First-principles data

When NbHfCN (P4/mmm) is calculated with rev-vdW-DF2, the E_f is -1.4 eV/atom.
When GaIn3Sc2N6 (P4mm) is calculated with PET-OMAD-S (machine-learned potential), the E_f is -0.6 eV/atom.
When CaF2-type NiSi2 is calculated with r2SCAN meta-GGA, the E_f is -0.3 eV/atom. Experimentally, it has a formation enthalpy of -94.2 kJ/mol (298 K).
We ran GGA-PBE on Fe4ZrSr (F-43m) (ferromagnetic order) and found that its E_f is 0.2 eV/atom.
When GaIn2Sb2As (Imm2) is calculated with PBE+D3(BJ), the E_f is -0.1 eV/atom.
When ordered AlSe0.5S0.5 (P-6m2) is calculated with DFT-LDA (remark: doubtful: it includes the strain energy of another functional's geometry), the E_f is -0.8 eV/atom.
We ran PET-OMat-S (machine-learned potential) on AgTe3 (Im-3m) and found that its E_f is 0.0 eV/atom.
When Ge2SbGaTe5 (P3m1) is calculated with GGA-PBEsol (remark: doubtful: it includes the strain energy of another functional's geometry), the E_f is -0.1 eV/atom.
When GeVCSn (R3m) is calculated with DFT-LDA, the E_f is 0.4 eV/atom.
When PtCo2Si6 (Immm) is calculated with r2SCAN meta-GGA (remark: doubtful: it includes the strain energy of another functional's geometry), the E_f is -0.4 eV/atom.
When WNb4Si5 (R-3m) is calculated with r2SCAN meta-GGA, the E_f is -0.1 eV/atom.
When InGaN2 (P3m1) is calculated with BLYP, the E_f is -0.2 eV/atom.
When NiSb (Fm-3m) is calculated with GGA-PBE, the E_f is 0.0 eV/atom. When NiSb (γ, P63/mmc) is measured, the formation enthalpy is -66.2 kJ/mol.
We ran GGA-PBE on Co2Lu3Si3 (Cmcm) and found that its E_f is -0.8 eV/atom.
When Zr2HfPb3O9 (Cmmm) is calculated with MACE-MPA-0 (machine-learned potential), the E_f is -2.6 eV/atom.
We ran PBE+U on Al3Cd6Eu2 (R-3c) and found that its E_f is -0.2 eV/atom.
When InCu (P3m1) is calculated with DFT-LDA (remark: doubtful: it includes the strain energy of another functional's geometry), the E_f is 0.2 eV/atom.
When Ti2TaSe6 (C2/m) is calculated with PET-OMAD-S (machine-learned potential) (remark: doubtful: it includes the strain energy of another functional's geometry), the E_f is -1.0 eV/atom.
We ran PET-OMat-S (machine-learned potential) on Cs2MnS2 (Ibam) and found that its E_f is -1.0 eV/atom.
When PbGeH8 (Amm2) is calculated with GGA-PBE (remark: doubtful: it relaxed to a cell whose proportions differ from the given one's by over 8%), the E_f is 0.2 eV/atom.
When Sn2Si3CGe4 (R3m) is calculated with vdW-DF, the E_f is 0.4 eV/atom.
When GaBNP (P-6m2) is calculated with DFT-LDA, the E_f is -0.2 eV/atom.
When Au2Sc (I4/mmm) is calculated with GGA-PBEsol, the E_f is -0.9 eV/atom. Experimentally, it has a formation enthalpy of -250.2 kJ/mol (high-temperature direct synthesis calorimetry).
We ran PW91 on Sc2YAlO6 (P-6m2) (remark: doubtful: it includes the strain energy of another functional's geometry) and found that its E_f is -3.3 eV/atom.
We ran SevenNet-l3i5 (machine-learned potential) on VZrBa2S6 (P-3m1) and found that its E_f is -1.6 eV/atom.
When Co3Fe5 (Im-3m) is calculated with revTPSS (remark: doubtful: it includes the strain energy of another functional's geometry), the E_f is -0.1 eV/atom.
We ran GGA-PBEsol on Ge5C7 (Cm) and found that its E_f is 0.8 eV/atom.
When VZrSi2 (Pmmm) is calculated with GGA-PBE (remark: doubtful: it includes the strain energy of another functional's geometry), the E_f is -0.3 eV/atom.
When SnAl2HfO6 (P4/mmm) is calculated with LAK (remark: doubtful: it includes the strain energy of another functional's geometry), the E_f is -2.7 eV/atom.
When Cu3Mn4ErO12 (Im-3) is calculated with PBE+U, the E_f is -1.8 eV/atom.
When SnPbAs2 (R3m) is calculated with GGA-PBE (remark: doubtful: it includes the strain energy of another functional's geometry), the E_f is 0.0 eV/atom.
When TiSiO4 (C2) is calculated with MACE-MPA-0 (machine-learned potential), the E_f is -3.1 eV/atom.